First-principles data

Compound  Functional  Volume [Å³/atom]  observed
A15 Cr3Si  DFT-PBEsol  11  volume 11.81 Å³/atom (diffraction)